Simulation summary

Experimentally, Cu2BaO2 (I41/amd) at ambient pressure has a volume of 16.48 Å³/atom (diffraction).
Task: estimate the PET-MAD-S 1.6 (machine-learned potential) result for Cu2BaO2 [I41/amd] (under 6 GPa).
Answer: volume 15.3 Å³/atom

Task: estimate the HSE12s result for V3Pd2 [I4/mmm].
Answer: density of states within about 0.2 eV of the Fermi level 0.630 states/eV per atom